crystal, symmetry, system, expt., theory, remark, result
KTiOSe, Pmm2, under biaxial strain of +0.75% in the (100) plane, -, DFT-PBEsol, -, volume 23.3 Å³ per atom
rocksalt SnP, -, -, -, PET-MAD-S 1.6 (machine-learned potential), -, Debye temperature from elastic constants 315.3 K
Mg4Se3Te, Cm, -, -, DFT-PBE, -, theoretical lowest direct bandgap 2.163 eV
Sn₂TiSiO₈, Cmm2, -, -, DFT-PBEsol, -, average electron effective mass 1.35 m0
TaNbC₂, Pmm2, -, -, optB86b-vdW, -, mean density of states in a window of roughly ±0.2 eV centred on E_F 0.809 states/eV per atom; mean Fermi speed 3.542 10⁵ m/s
Zn4S2SeTe, P3m1, -, -, PET-OMat-S (machine-learned potential), -, modulus of rigidity (Hill average) 25.45 GPa; isotropic Young's modulus in the Voigt–Reuss–Hill (VRH) scheme 66.27 GPa; elastic constant C11 89.36 GPa; elastic constant C12 39.63 GPa; elastic constant C13 34.07 GPa; elastic constant C33 109.2 GPa
Cs₂NaAuCl₆, I4/mmm, -, -, DFT-PBE, -, average electron effective mass 1.80 m0
BaMgS2O7, Ama2, -, -, HSE06@PBE, -, theoretical VBM–CBM gap 2.14 eV
Na₆SnWO₈, P2, -, -, DFT-PBE, doubtful: it includes the strain energy of another functional's geometry, formation energy from the elements -1.85 eV/atom
hexagonal graphite (C), -, -, volume = 8.82 Å³/atom (diffraction), DFT (LDA), -, volume 8.6 Å³ per atom
Ge₅Si, I4̄m2, -, -, DFT (LDA), -, volume 21.8 Å³ per atom
tetragonal YOCl, -, under biaxial strain of +3% in the (001) plane, unstrained YOCl (P4/nmm): volume = 16.75 Å³/atom (diffraction), MACE-MPA-0 (machine-learned potential), -, volume 17.3 Å³ per atom
Ti2V2Si3Ge, Pm, -, -, PW91, -, mean density of states in a window of roughly ±0.2 eV centred on E_F 0.704 states/eV per atom
KBiGe₂O₆, I4̄2m, -, -, r2SCAN+rVV10, -, theoretical lowest direct bandgap 1.764 eV
Cd₄Zn₂Se₃Te₃, Cm, -3.6% uniaxial strain parallel to [010], -, PBE+D3, -, average electron effective mass 0.06 m0
B2 LiAu, -, -, -, DFT-PBE, without LO-TO splitting, ω_max(Γ) 323 cm⁻¹
K₂Hg₃Ge₂Te₈, C2, -, -, PET-OMat-S (machine-learned potential), -, formation energy from the elements -0.33 eV/atom
HfWV2O8, Cmmm, spins ferromagnetic, -, DFT-PBE, -, volume 11.2 Å³ per atom
WSe₂, P6₃/mmc, same cell size and shape as HfSe₂, -, rVV10, -, lowest zone-center optical phonon frequency (negative if imaginary) 13.66 cm⁻¹
TaNb₇C₄N₄, C2, under biaxial strain of +1.6% in the (001) plane, -, DFT-r2SCAN, -, lattice constant a 8.423 Å; b-axis lattice constant 10.57 Å; c 5.738 Å; ρ 8.519 g/cm^3; average nearest-neighbor distance 2.226 Å; minimum first-shell coordination distance d_min of Ta 2.224 Å
MgZnGe₂O₆, R3, +2.4% uniaxial strain parallel to [112̄0], -, HSE06@PBE, -, theoretical lowest direct bandgap 4.794 eV
zincblende GaSb, -, -, "band gap = 0.72 eV (cubic, 300 K)", DFT (LDA), doubtful: the gap is so narrow that the bands may be crossed or inverted, theoretical lowest direct bandgap 0.071 eV
LiEuHfWO₆, F4̄3m, -, -, SevenNet-0 (machine-learned potential), -, lowest zone-center optical phonon frequency (negative if imaginary) -201.2 cm⁻¹
PdAu, R-3m, +3.6% biaxial strain in the (10-10) plane, -, EAM (force field), -, energy relative to the unstrained structure 19.77 meV/atom; mean in-plane stress σ_∥ (positive = tensile) 5.277 GPa
AlInN2, R3m, +2% biaxial strain in the (0001) plane, "Al0.5In0.5N (alloy, wurtzite, P63mc): optical gap = 2.56 eV (film, sputtered on sapphire, degenerate n-type 10^20-10^21 cm-3, Burstein-Moss shifted)", HSE06@PBE, -, theoretical lowest direct bandgap 1.887 eV
BaCaTa₂O₆, I4̄2m, same cell size and shape as SrCaTa₂O₆, -, DFT-r2SCAN, -, mean density of states in a window of roughly ±0.2 eV centred on E_F 0.251 states/eV per atom
fluorite-type CrH₂, -, -, -, DFT (LDA), not the ground state; doubtful, modulus of rigidity (Hill average) 109.3 GPa; isotropic Young's modulus in the Voigt–Reuss–Hill (VRH) scheme 282.5 GPa; elastic constant C11 375.5 GPa; elastic constant C12 151.6 GPa; elastic constant C44 107.6 GPa; ν_H 0.292
GeHf₂N₄, Pm, -, -, DFT-PBE, -, volume 15.0 Å³ per atom
RuAl2, I4/mmm, -1.5% uniaxial strain along [100], -, DFT-PBEsol, -, volume 13.6 Å³ per atom
W₂GeSi₃, Pm, -, -, r2SCAN+rVV10, -, mean density of states in a window of roughly ±0.4 eV centred on E_F 0.121 states/eV per atom
W₄MoN₅, Cm, pressurized to 12 GPa, -, DFT-r2SCAN, -, lattice constant a 12.47 Å; b-axis lattice constant 2.829 Å; c 5.685 Å; ρ 15.05 g/cm^3; average nearest-neighbor distance 2.152 Å; minimum first-shell coordination distance d_min of W 2.129 Å
H₄MnO₂Br₂, C2/m, -, -, DFT-r2SCAN, not the ground state, volume 14.7 Å³ per atom